Simulation summary

r2SCAN+D3(BJ) run on Bi2OS2 (space group P4/nmm), +2% biaxial strain in the (001) plane (remark: without LO-TO splitting) finished: highest optical phonon frequency at Γ = 470 cm-1
PET-OMat-S+D3(BJ) (machine-learned potential) run on YGaTe3 (space group Cmc21) (remark: without LO-TO splitting) finished: highest optical phonon frequency at Γ = 216 cm-1
DFT (PBEsol) run on CdCu2SiSSe3 (space group Cm), ε_[100] = -1.6%, uniaxial (remark: without LO-TO splitting) finished: highest optical phonon frequency at Γ = 459 cm-1
DFT (PBEsol) run on Rb2SrCdCl6 (space group Fm-3m), on the lattice of Cs2SrCdCl6 (remark: without LO-TO splitting) finished: highest optical phonon frequency at Γ = 283 cm-1
PET-MAD-S 1.6 (machine-learned potential) run on RaLi2GeSe4 (space group I-42m), +0.8% biaxial strain parallel to (001) (remark: without LO-TO splitting) finished: highest optical phonon frequency at Γ = 266 cm-1
PET-OMat-S (machine-learned potential) run on HfTl2Br2I4 (space group C2/m) (remark: without LO-TO splitting) finished: highest optical phonon frequency at Γ = 191 cm-1
PET-OMat-S (machine-learned potential) run on SnAg2SrGe (space group Imm2) (remark: without LO-TO splitting) finished: highest optical phonon frequency at Γ = 195 cm-1
r2SCAN meta-GGA run on chalcopyrite silver thioaluminate (space group I-42d) (remark: without LO-TO splitting) finished: highest optical phonon frequency at Γ = 443 cm-1
HISS run on cubic perovskite SrFeO3 (space group Pm-3m), +4.5% uniaxial strain along [001], other dimensions held (remark: without LO-TO splitting) finished: highest optical phonon frequency at Γ = 530 cm-1; vs experiment: unstrained SrFeO3 (cubic perovskite, Pm-3m): highest zone-centre phonon 559 cm⁻¹ (300 K, far-infrared ellipsometry)
r2SCAN meta-GGA run on In2GaAsSb2 (space group P-4m2), at 2 GPa (remark: without LO-TO splitting) finished: highest optical phonon frequency at Γ = 228 cm-1
r2SCAN meta-GGA run on burnt lime, strained +3.6% in shear between [110] and [001] (remark: without LO-TO splitting) finished: highest optical phonon frequency at Γ = 285 cm-1; vs experiment: unstrained CaO (Fm-3m): highest zone-centre phonon 311 cm⁻¹
HSE06 hybrid DFT run on Cd4SeTe3 (space group Pm) (remark: without LO-TO splitting) finished: highest optical phonon frequency at Γ = 170 cm-1
DFT (PBEsol) run on Hf3Ge3N8 (space group R-3m), +3% biaxial strain parallel to (11-20) (remark: without LO-TO splitting) finished: highest optical phonon frequency at Γ = 808 cm-1
PET-OMAD-S (machine-learned potential) run on Mg2CdSTe2 (space group C222) (remark: without LO-TO splitting) finished: highest optical phonon frequency at Γ = 301 cm-1
rVV10 run on HgI2 (space group Cmc21), at 2 GPa (remark: without LO-TO splitting) finished: highest optical phonon frequency at Γ = 167 cm-1; vs experiment: HgI2 (red, P42/nmc) at ambient pressure: highest zone-centre phonon 144 cm⁻¹ (single crystal, B1g mode; some weaker modes not observed, Raman)
r2SCAN meta-GGA run on Ba2LaNbO6 (space group R-3), +1.6% biaxial strain in the (0001) plane, other dimensions held (remark: without LO-TO splitting) finished: highest optical phonon frequency at Γ = 736 cm-1
rVV10 run on Ti3S5Se (space group Cm), at the lattice parameters of Ge3S5Se (remark: without LO-TO splitting) finished: highest optical phonon frequency at Γ = 332 cm-1
EAM (force field) run on Pt5Ta (space group C2/m), +1.5% biaxial strain parallel to (001) (remark: without LO-TO splitting) finished: highest optical phonon frequency at Γ = 158 cm-1
PET-OMat-S (machine-learned potential) run on WMoTi2Ge4Si4 (space group C222) (remark: without LO-TO splitting) finished: highest optical phonon frequency at Γ = 397 cm-1
PET-OMAD-S (machine-learned potential) run on SrMg2O3 (space group Immm) (remark: without LO-TO splitting) finished: highest optical phonon frequency at Γ = 561 cm-1
DFT (PBEsol) run on Al2PAs (space group P-4m2), at 2 gigapascals (remark: without LO-TO splitting) finished: highest optical phonon frequency at Γ = 428 cm-1
SevenNet-0 (machine-learned potential) run on CdBaB2O5 (space group C2) (remark: without LO-TO splitting) finished: highest optical phonon frequency at Γ = 1264 cm-1
r2SCAN+rVV10 run on Ni2Te (space group Cmcm), +1% biaxial strain parallel to (010) (remark: without LO-TO splitting) finished: highest optical phonon frequency at Γ = 276 cm-1
DFT-LDA run on cadmium diarsenide (space group I4_122), ε_[001] = -0.8%, uniaxial (remark: without LO-TO splitting) finished: highest optical phonon frequency at Γ = 258 cm-1